Computed values

vdW-DF2 gives calcite calcium carbonate a bulk modulus B of 77 GPa. In experiments on it, the bulk modulus is 74.8 GPa (calcite, isotropic polycrystal average).
HSEsol gives rock-salt europium selenide (Fm-3m) an a of 6.122 Å. Measurements on it find a = 6.195 Å.
RPBE, Reuss's bound, as under hydrostatic pressure gives BiMn2O5 (Pbam) a bulk modulus B of 101 GPa. In the lab, it shows a bulk modulus of 138 GPa (synchrotron powder XRD in diamond anvil cell).
DFT (LDA) predicts that marcasite-type As2Os has an a of 5.389 Å, a lattice constant b of 6.151 Å and a lattice constant c of 2.992 Å. Measurements on As2Os (Pnnm) find a = 5.406, b = 6.175, c = 2.994 Å (298 K, diffraction, on the paper's own axes).
r2SCAN+D3 predicts that chalcopyrite copper aluminum diselenide has a volume per atom of 21.3 Å^3/atom. Experimentally, CuAlSe2 (I-42d) has a volume of 21.54 Å³/atom (diffraction).
revPBE gives EuRu4Sb12 (Im-3) an a of 9.444 Å. Experimentally, EuRu4Sb12 (Im-3) has a = 9.282 Å (X-ray diffraction).
vdW-DF3-opt2 gives defect chalcopyrite CdGa2S4 (I-4) a volume per atom of 22.4 Å^3/atom. In experiments on CdGa2S4 (I-4), the volume is 22.37 Å³/atom (diffraction).
PBE+D3 gives A15 vanadium-gallium a volume per atom of 13.1 Å^3/atom.
revTPSS gives cristobalite-type boron phosphate a volume per atom of 10.8 Å^3/atom. Experiment gives it a volume of 10.38 Å³/atom (diffraction).
HSE06+D3 predicts that V (vanadium) (Im-3m) has a C33 of 312 GPa, a C44 of 11.1 GPa and a C66 of 11.1 GPa. Experimentally, it has a C44 of 42.6 GPa (single crystal, 300 K).
DFT (LDA) predicts that Ti3O5(OH)2 (hydrogen trititanate) (C2/m) has a formation energy of -2.79 eV atom⁻¹.
revPBE predicts that alpha-germanium monosulfide (remark: it relaxed far from the starting structure) has a formation energy of -0.23 eV atom⁻¹. Measurements on it find a formation enthalpy of -69 kJ/mol (orthorhombic).
B3LYP gives Cs2AgBiCl6 double perovskite (Fm-3m) a calculated minimum direct energy gap of 4.23 eV.
rev-vdW-DF2 predicts that cyanospinel potassium tetracyanocadmate has an a of 12.840 Å. When it is measured, a = 12.87 Å (H1_1 (spinel type), diffraction).
SCAN gives alpha-manganese molybdate a calculated minimum direct energy gap of 1.86 eV.
optB88-vdW predicts that β-sodium ferrite (remark: in its own antiferromagnetic order) has a net spin moment of 0.00 μ_B/atom. Measurements on NaFeO2 (R-3m) find a saturation moment per atom of 1.25 μB (in a saturating field, pulsed-field magnetization to 25 T).
DFT (LDA) gives B3 magnesium sulfide a volume per atom of 21.9 Å^3/atom. Experiment gives MgS (Fm-3m) a volume of 17.61 Å³/atom (diffraction).
DFT-PBEsol predicts that rock-salt hafnium carbide has an a of 4.607 Å. As measured, it has a = 4.64 Å.
DFT-r2SCAN predicts that wolframite indium tantalate (P2/c) has a formation energy of -2.64 eV atom⁻¹.
DFT-PBE gives 2H-MoSe2 (P63/mmc) a formation energy of -0.68 eV atom⁻¹. In experiments on MoSe2 (P63/mmc), the formation enthalpy is -234.2 kJ/mol (powder, 298.15 K, fluorine-combustion calorimetry).
RPBE gives 413 MAX phase AlN3Ti4 a volume per atom of 11.6 Å^3/atom. In the lab, it shows a volume of 11.33 Å³/atom (diffraction).
r2SCANh predicts that Cs2Ge3Se8Zn (P2_12_12_1) has an a of 7.627 Å, a lattice constant b of 13.141 Å and a lattice constant c of 17.763 Å. As measured, Cs2Ge3Se8Zn (P212121) has a = 7.576, b = 12.619, c = 17.654 Å (293 K, diffraction, on the paper's own axes).
HSEsol gives Tl3VS4 (I-43m) a calculated minimum direct energy gap of 2.78 eV. Experimentally, Tl3VS4 (I-43m) has a band gap of 1.76 eV (cubic, photoconductivity).
DFT (LDA) predicts that BaGd2CuO5 (Gd211) (Pnma) (remark: in its own antiferromagnetic order) has a net spin moment of 0.00 μ_B/atom.
HSEsol predicts that rock-salt NbC (Fm-3m) has a G (polycrystalline average) of 241 GPa, an effective isotropic Young modulus Y of 587 GPa, a polycrystalline Poisson's ratio ν of 0.216, a C11 of 775 GPa, a C12 of 130 GPa and a C13 of 130 GPa. Experiment gives it a shear modulus of 167 GPa (average shear modulus), a Young's modulus of 580 GPa, a Poisson's ratio of 0.21 (fcc), a C11 of 620 GPa (rock salt, single crystal) and a C12 of 200 GPa (rock salt, single crystal).
DFT-r2SCAN gives trirutile zinc tantalate (remark: of the electrons alone, at long wavelengths) a RI of 2.25 and a linear birefringence of 0.0797.
RPBE predicts that CsCuS3Zr (Cmcm) has a formation energy of -1.22 eV atom⁻¹.
PBE+D3 predicts that Na2In2SiS6 (Cc) has an a of 12.099 Å, a lattice constant b of 7.651 Å, a lattice constant c of 12.177 Å and an interaxial angle β of 108.96 degrees.
B3LYP gives tolbachite (copper(II) chloride) (C2/m) (remark: it relaxed far from the starting structure) a local spin moment on Cu of 0.60 μB. In the lab, it shows an ordered moment of 0.5 μB (monoclinic layered, for Cu, 2 K, neutron powder diffraction).
r2SCAN+rVV10 predicts that KOs2O6 (Fd-3m) has an energy required to separate the solid into free neutral atoms of 5.24 eV atom⁻¹.
PBE0 predicts that In(OH)3 (indium hydroxide) (R-3) (r²SCAN-relaxed geometry) has a calculated minimum direct energy gap of 5.49 eV. When In(OH)3 (Im-3) is measured, the band gap is 5.17 eV.
r2SCANh gives scheelite-type barium molybdate (r²SCAN-relaxed geometry) a calculated minimum direct energy gap of 5.35 eV. In the lab, BaMoO4 (I41/a) shows an optical gap of 4.47 eV (scheelite, powder, ball-milled 30 min at 850 rpm, crystallite size 27 nm, UV-Vis absorption).